Compound, Symmetry, System, Theory, Remark, Result, expt.
BCT-ZnO, -, -, PET-MAD-S 1.6 (machine-learned potential), -, volume 12.3 Å³ per atom, ZnO (P63mc): volume = 11.80 Å³/atom (diffraction)
Hf2N2S, Immm, -, PBEsol, -, static dielectric constant 25.5, -
Mg2ZrTiO6, Amm2, -, PBEsol, doubtful, hole mass (harmonic mean over directions) 1.583 m_e, -
anti-CdCl2-type Cs2O, -, ε_biax = +1% in the (0001) plane, PBEsol, -, lattice constant a 4.166 Å; lattice constant c 20.52 Å; density 4.551 g/cm³; mean distance to the nearest neighbour 2.832 Å; shortest distance from O to its first shell of neighbours 2.832 Å; longest distance from O to its first shell of neighbours 2.832 Å, "unstrained Cs2O (R-3m): density = 4.68 g/cm³; unstrained Cs2O (anti-CdCl2 type, R-3m): a = 4.25, c = 18.967 Å"
GaAl2Sb3, P3m1, at 2 GPa, PBEsol, without LO-TO splitting, highest zone-center phonon frequency 335 cm⁻¹, -
ordered AlP0.75As0.25, Amm2, -, PBE, -, volume 21.5 Å³ per atom, -
α-MnTe, P63/mmc, "-3% biaxial strain in the (0001) plane, other dimensions held", PBE, -, "mean Fermi velocity 3.433 10⁵ m/s; largest spin moment on one atom 3.715 μB; mean in-plane stress, positive in tension -3.241 GPa", "unstrained MnTe (NiAs type, P63/mmc): ordered moment = 5 μB (for Mn)"
AgO2, Fd-3m, fixed CuO2 cell, PBE, -, mean distance to the nearest neighbour 2.068 Å; mean distance from the Ag site to its 6 nearest neighbours 2.068 Å, -